{"formula": "K2NbO6Sb", "sg": "Fm-3m, #225", "xc": "LDA", "volume [Å^3/atom]": 12}
{"formula": "HfO8TiV2", "sg": "P1, #1", "xc": "PET-OMat-S (machine-learned potential)", "volume [Å^3/atom]": 11}
{"formula": "Sc2O3", "sg": "R-3c", "measured": "Sc2O3 (Ia-3): volume 11.80 Å³/atom (diffraction)", "xc": "PBE", "volume [Å^3/atom]": 12}
{"formula": "BaSi12Sr", "sg": "Amm2, #38", "xc": "PET-MAD-S 1.6 (machine-learned potential)", "volume [Å^3/atom]": 20}
{"formula": "bcc iron", "measured": "volume 11.78 Å³/atom (diffraction)", "xc": "PBE", "volume [Å^3/atom]": 11}
{"formula": "Cd3STe3Zn", "sg": "R3m, #160", "xc": "r2SCAN", "volume [Å^3/atom]": 31}
{"formula": "C3GeSi4", "sg": "P-43m, #215", "xc": "SCAN", "volume [Å^3/atom]": 13}
{"formula": "Al3As2Sb", "sg": "Imm2", "xc": "PBE", "volume [Å^3/atom]": 26}
{"formula": "Mg2SSe", "sg": "R-3m", "xc": "MACE-MPA-0 (machine-learned potential)", "volume [Å^3/atom]": 19}
{"formula": "Hg8SSeTe6", "sg": "Pmm2, #25", "xc": "MACE-MPA-0+D3(BJ) (machine-learned potential)", "volume [Å^3/atom]": 33}
{"formula": "CsHK2Te", "sg": "P4/mmm, #123", "xc": "PBE+D3(BJ)", "volume [Å^3/atom]": 34}
{"formula": "SnSe2 (tin diselenide)", "sg": "I-42d, #122", "measured": "SnSe2 (P-3m1): volume 25.74 Å³/atom (diffraction)", "xc": "PET-OMAD-S (machine-learned potential)", "remark": "doubtful: it relaxed to a cell whose proportions differ from the given one's by over 8%", "volume [Å^3/atom]": 30}